DFT results

W4Se5O3 [No. 8]
functional: r2SCAN+D3(BJ)
volume per atom: 17.4 Å³/atom

Mg4RuAg3 [No. 123]
functional: DFT-r2SCAN
volume per atom: 17.1 Å³/atom

C28H14O6 [P21/c], at 8 GPa
functional: r2SCAN+D3(BJ)
volume per atom: 7.6 Å³/atom
observed: C28H14O6 (P21/c) at ambient pressure: volume 10.24 Å³/atom (diffraction)

NbW2Mo8 [No. 12], biaxially strained by -1.2% in the (001) plane
functional: DFT-r2SCAN
volume per atom: 15.7 Å³/atom

IrAlCoCu [No. 156]
functional: DFT-r2SCAN
volume per atom: 12.8 Å³/atom

Ba3Zn2Sn4 [No. 12]
functional: DFT-HSE06
volume per atom: 33.0 Å³/atom

In3B3P2Sb3As [P1]
functional: DFT-PBEsol
volume per atom: 21.6 Å³/atom

Y3Sc3Al2N8 [No. 160], uniaxially strained by +0.75% along [1-100]
functional: DFT-PBEsol
volume per atom: 11.7 Å³/atom